Simulation summary

Compound & Space group & System & observed & Method & Remark & Calculated band gap [eV] \\
\hline
cubic MoIrCu$_{4}$ & #216 & - & - & r2SCAN & - & 0.00 \\
Ag2CO3 & P21/m & +2% uniaxial strain along [001], other dimensions held & unstrained Ag2CO3 (monoclinic, P21/m): band gap = 2.5 eV & HSE06 & - & 2.13 \\
trigonal InAl$_{5}$AsSb$_{5}$ & #156 & - & - & HSE06 & - & 0.54 \\
monoclinic C$_{18}$H$_{8}$N$_{4}$O$_{2}$ & #12 & - & - & DD-r2SCANH & - & 3.97 \\
β-plumbous oxide & #57 & 2 GPa & PbO (Pbcm) at ambient pressure: band gap = 2.7 eV (at an unstated temperature) & rev-vdW-DF2 & - & 1.86 \\
HfNi2Al5 & I4/mmm & -4.5% biaxial strain in the (001) plane, other dimensions held & - & HSE06 & - & 0.00 \\
rhombohedral Nb$_{4}$SiC$_{5}$ & #160 & - & - & optB88-vdW & - & 0.00 \\
SnSc2Se2Te2 & P1 & - & - & PBEsol & - & 0.00 \\
Ag2CuAlSe4 & I-4 & +3.6% uniaxial strain along [001] & - & PBEsol+DMFT & - & 0.00 \\
monoclinic CoNiCu$_{4}$Al$_{4}$ & #8 & -1% uniaxial deformation along [001] & - & r2SCAN & - & 0.00 \\
beta-plumbic oxide & #136 & biaxial ε$_{∥}$ = +1%, (110) plane & unstrained PbO2 (β, P42/mnm): optical gap = 1.7 eV & HSE06 & - & 0.00 \\
tetragonal LaMn$_{2}$Sn$_{2}$ & #139 & - & - & LDA & not the ground state & 0.00 \\